Calculated properties

[GFN1-xTB (tight binding)] ordered Si0.5Ge0.5 [Fmmm], (001) in-plane biaxial strain of -0.5%: volume = 24 Å³ per atom
[DFT-LDA] Ti2AlN [P63/mmc], -1% uniaxial strain along [1-100]: volume = 12 Å³ per atom
[DFT (r2SCAN)] Al3P2Sb [P3m1], uniaxial strain ε = -1.6% along [11-20]: volume = 23 Å³ per atom
[GFN1-xTB (tight binding)] B2AsP [P3m1], 1/1 SL: volume = 13 Å³ per atom
[hybrid DFT (HSE06)] WCu5 [R32]: volume = 13 Å³ per atom
[PET-OMat-S (machine-learned potential)] LaPtNiZn [R3m]: volume = 20 Å³ per atom
[MACE-MPA-0 (machine-learned potential)] BaAuSiGe2 [I4mm]: volume = 23 Å³ per atom
[DFT (r2SCAN)] MnP-type PtSi: volume = 15 Å³ per atom [experimental value: volume 14.79 Å³/atom (diffraction)]
[DFT (r2SCAN)] ordered Mg0.5Zn0.5Se [R3m]: volume = 24 Å³ per atom
[DFT-LDA] CsKRb2Mg4P4 [I4mm], +1% biaxial strain in the (100) plane: volume = 26 Å³ per atom
[PET-MAD-S 1.6 (machine-learned potential)] AlB2-type TiB2 [P6/mmm]: volume = 9 Å³ per atom [experimental value: volume 8.59 Å³/atom (diffraction)]
[WC] YRhTe [F-43m]: volume = 22 Å³ per atom
[N12] MgCd2O3 [P-3m1], (0001) in-plane biaxial strain of -1.5%: volume = 11 Å³ per atom
[r²SCAN+SOC] La4Mg3Ga [R-3m]: volume = 30 Å³ per atom
[r²SCAN+rVV10] Na2O [P-3m1]: volume = 17 Å³ per atom [experimental value: Na2O (Fm-3m): volume 14.25 Å³/atom (diffraction)]
[hybrid DFT (HSE06)] orthorhombic NiGe [Pnma], (001) in-plane biaxial strain of -3%: volume = 13 Å³ per atom [experimental value: unstrained NiGe (Pnma): volume 13.40 Å³/atom (diffraction)]
[DFT (PBEsol)] CdSnPAs [Cc]: volume = 26 Å³ per atom
[DFT (r2SCAN)] La2YLuO6 [P21/c]: volume = 15 Å³ per atom
[HSE06+D3] SnF3 [C2/m]: volume = 13 Å³ per atom
[DFT (PBEsol)] body-centered tetragonal In: volume = 26 Å³ per atom [experimental value: volume 25.49 Å³/atom (diffraction)]
[hybrid DFT (HSE06)] NaCd2InS4 [I-42m]: volume = 26 Å³ per atom
[MACE-MPA-0 (machine-learned potential)] ordered Mg0.2Zn0.4Hg0.4Te [Imm2]: volume = 34 Å³ per atom
[rVV10] CuNi4AlP [P4/mmm]: volume = 12 Å³ per atom
[DFT-LDA] Y3Cd2Ag [P4/mmm]: volume = 23 Å³ per atom